Computed values

| Compound | Symmetry | System | Functional | Remark | Result | measured |
|---|---|---|---|---|---|---|
| InZnAg | P3m1 | - | HSE03 | - | volume 19.7 A^3/atom | - |
| AgBi2Se3Cl | P21/m | (010) surface, 8.2 Å film | HSE | doubtful: it includes the strain energy of another functional's geometry | γ_surf 0.26 J m⁻² | - |
| Nb5SiAs2 | I4/mcm | - | HSE | - | electronic density of states near the Fermi level (within about 0.4 eV) 0.421 states/eV per atom | - |
| AgAu₄Nb (110) surface | P4/mmm | 4.1-Å-thick slab | MACE-MPA-0 (machine-learned potential) | - | γ_surf 1.11 J m⁻² | - |
| RhMnNb₆ | Pm3̄ | Au dopant on a Rh site, 1 in every 4 substituted | r²SCAN | - | substitutional energy 0.62 eV | - |
| Cr₃CN | Cmcm | O dopant on a N site, 1 in every 6 substituted | r²SCAN | - | substitutional energy -1.21 eV | - |
| Rh₅W | P6̄2m | neutral W on the Rh site (next to 10 Rh and 2 W), 36-atom supercell, Rh-rich conditions | HSE | doubtful: it includes the strain energy of another functional's geometry | formation energy E_f 0.78 eV | - |
| PbSn3Te4 | Cmmm | neutral Te-on-Sn antisite (site 1 of 2), 32-atom cell, from the pure elements | LDA | - | formation energy E_f 1.40 eV | - |
| cubic SnBaO₃ | Pm3̄m | neutral native Ba interstitial, calculated in a cell of 40 atoms | vdW-DF-cx | - | theoretical max. energy gap near EF 0.789 eV; theoretical highest occupied to lowest unoccupied eigenvalue gap 0.000 eV | undoped SnBaO3 (cubic perovskite, Pm-3m): band gap = 2.99 eV (single crystal, 300 K, optical absorption) |
| CrZr₃Hf₂N₆ | P3̄m1 | vanadium dopant on a Hf site, 1 in every 6 substituted | HSE | - | electronic density of states near the Fermi level (within about 0.4 eV) 0.199 states/eV per atom; spin polarisation of the electronic states near the Fermi level -23.01 %; total magnetization of the cell 10.06 μB; largest on-site spin moment 2.526 μB | - |
| BiPO4 | Cmcm | (100) surface, 7.0 Å film | r2SCAN+D3(BJ)-ATM | - | ionization potential (IP) 6.41 eV | - |
| Bi₅La₃Mg | P6₃/mcm | Ge dopant on a Bi site (8-fold site), 1 in every 20 substituted | vdW-DF2 | - | electronic density of states near the Fermi level (within about 0.4 eV) 0.643 states/eV per atom | - |
| Y3Ag2PdSi2Ge | Amm2 | - | PET-OMat-S (machine-learned potential) | - | volume 20.0 A^3/atom | - |
| ordered InP₀.₇₅As₀.₂₅ | P3m1 | Si dopant on an As site (site 1 of 2), 1 in every 6 substituted | HSE | doubtful: it includes the strain energy of another functional's geometry | substitutional energy 1.94 eV | - |
| CuYO₃ | Pbcm | - | GGA-PBEsol | without LO-TO splitting | highest-frequency Γ mode without LO–TO splitting 696 cm^-1 | - |
| PtPd4Ag3Au | Imm2 | - | PET-OMAD-S (machine-learned potential) | - | volume 15.4 A^3/atom | - |
| Al₂CuAgTe₄ | I4̄ | - | PBE0+SOC | - | theoretical max. energy gap near EF 2.525 eV; theoretical highest occupied to lowest unoccupied eigenvalue gap 2.525 eV | - |
| Al4PAsSb2 | Cm | (010) surface, 10.4 Å film | HSE | - | γ_surf 0.68 J m⁻² | - |
| scheelite-type VScO₄ (001) surface | I4₁/a | 5.3-Å-thick slab | r²SCAN | - | γ_surf 0.66 J m⁻² | - |
| CoNi3Cu2 | P3m1 | (11-20) surface, 3.7 Å film | EAM (force field) | - | γ_surf 2.00 J m⁻² | - |
| Pd₂Ta (001) surface | I4/mmm | 12.5-Å-thick slab | r²SCAN | - | electronic density of states near the Fermi level (within about 0.2 eV) 0.623 states/eV per atom | - |
| NiAs-type TiSe | P63/mmc | - | GFN1-xTB (tight binding) | - | electronic density of states near the Fermi level (within about 0.4 eV) 3.799 states/eV per atom | - |
| Bi₂Mg₃ | - | (0001) slab, ≈14 Å thick, Bi → As substitution at the outermost Bi sites | HSE12s | - | ionization potential (IP) 5.77 eV | - |
| NiPd₃Ge₄ | Pm | As dopant on a Ge site (next to 2 Ge, 2 Ni and 4 Pd), 1 in every 16 substituted | GGA-PBEsol | - | substitutional energy 0.34 eV | - |